compound  space group  case  theory  remark  result  observed
orthorhombic AuCu<sub>2</sub>AsSe<sub>2</sub>S<sub>2</sub>  Cmm2  -  PBE  -  density of electronic states g(E) within roughly 0.4 eV on either side of the Fermi level 0.547 states/eV per atom; mixing enthalpy with respect to P-42m AuCu<sub>2</sub>AsS<sub>4</sub> and P-42m AuCu<sub>2</sub>AsSe<sub>4</sub> 3.951 meV/atom  -
cubic antiperovskite Na<sub>3</sub>OCl  -  V<sub>Na</sub><sup>×</sup> center, 35-atom supercell  BLYP  -  total spin moment per cell 1 μB; maximum spin magnetic moment on a single atom 0.320 μB  -
tetragonal LaAlGe  I4<sub>1</sub>md  (110) face, t<sub>film</sub> = 6.0 Å  LDA  -  average distance from each atom to its closest neighbor 2.640 Å; height difference between the highest and lowest nuclei in the film 4.341 Å; shortest interatomic distance 2.426 Å  -
monoclinic ZrPtS<sub>2</sub>Se<sub>2</sub>  Pm  ultrathin sheet, 4-layer  MACE-MPA-0+D3(BJ) (machine-learned potential)  -  cleavage energy E<sub>cl</sub> 0.6 J/m²  -
Mo4S6TeSe  -  sheet  HSE06  doubtful  E<sub>vac</sub> − E<sub>CBM</sub> 4.2 eV  -
monoclinic VNi<sub>3</sub>Te<sub>8</sub>  C2/m  ultrathin sheet, 2-layer  r2SCAN+rVV10  -  total magnetic moment per atom 0.2 μB per atom  -
B4P3N  P63mc  -  SevenNet-l3i5 (machine-learned potential)  -  polycrystalline transverse sound velocity 6.386 km s⁻¹; θ<sub>D</sub>^el 966.5 K  -
rhombohedral Pb<sub>2</sub>SeTe  R-3m  -  PBE  -  computed electronic band gap 0.5 eV  PbSe0.5Te0.5 (alloy, Fm-3m): band gap = 0.3 eV (300 K, optical gap)